Computed values

r2SCAN run on hcp Tl, tin substitutional (Sn_Tl), 1 in 36 (remark: doubtful: it includes the strain energy of another functional's geometry) finished: substitution energy E_sub = 0.24 eV
MACE-MPA-0+D3(BJ) (machine-learned potential) run on ordered Mg0.25Cd0.75Se0.5Te0.375S0.125 in No. 8 finished: transverse wave speed c_T in a polycrystalline solid = 1.591 km s⁻¹, Debye temperature from elastic wave velocities = 171.5 K
PBE run on PdCo, (001) slab, about 9 Å thick ({311} on the underlying cubic axes), with Rh for the outermost Pd finished: calculated VBM–CBM gap = 0.00 eV
PBE run on ordered GaSe0.5S0.5 in No. 186, isolated sheet, 3 layers finished: calculated E_g (direct) = 1.399 eV
LDA run on NiPdSi2 in No. 31, (010) surface, 10.9 Å film finished: surface energy γ = 2.16 J/m²
LDA run on GaAl3As4 in R3m, (11-20) surface, 8.0 Å film finished: surface energy γ = 0.86 J/m²
PBEsol run on Ni3Co2Gd in No. 65 (remark: not the ground state) finished: average distance d_avg from Ni to the 6 nearest atoms = 2.420 Å
HSEsol run on sulvanite NbCu3S4 finished: calculated max. energy gap near E_F = 2.591 eV, calculated HOMO-LUMO gap = 2.591 eV
PBE run on Pt5PdFe2 in No. 69 finished: density of states within about 0.4 eV of the Fermi energy = 1.012 states/eV per atom, spin polarization P close to the Fermi level = -13.42 %, max. atomic spin moment m_s = 3.116 μ_B, energy of mixing ΔE_mix (reference states: FePd3 and FePt3, both in space group Pmmm) = -22.77 meV atom⁻¹
PBEsol run on rock-salt MgO finished: mean high-frequency relative permittivity = 3.164, long-wavelength index of refraction (isotropic average) = 1.779, refractive index difference n_e − n_o = 0.000 [experiment: electronic permittivity 3.01 (295 K, from oscillator fit to reflectance, infrared reflectance), refractive index 1.735 (at 589 nm)]
PBEsol run on Co2BaAs2 in No. 139, (101) surface, 3.7 Å film finished: surface energy γ = 1.14 J/m²
PBEsol+D3 run on B1 CdO, neutral oxygen vacancy defect (Vac_O), 32-atom cell finished: calculated max. energy gap near E_F = 0.352 eV, calculated HOMO-LUMO gap = 0.352 eV [experiment: undoped CdO (Fm-3m): optical gap 2.5 eV (direct)]
optB86b-vdW run on TaRb3O8 in No. 121 finished: volume per atom = 16.6 Å^3/atom [experiment: volume 16.76 Å³/atom (diffraction)]
WC run on Al4Mg3 in No. 12 finished: density of states within about 0.4 eV of the Fermi energy = 0.391 states/eV per atom
PBEsol run on FeLiAs in No. 129 (remark: doubtful) finished: volume per atom = 14.2 Å^3/atom [experiment: volume 14.94 Å³/atom (100 K, diffraction)]
r2SCAN run on Ba2NaAgCu2O4 in P-1, Pd substituting for Cu (6-fold site), 1 in 6 (remark: doubtful: it includes the strain energy of another functional's geometry) finished: substitution energy E_sub = 1.00 eV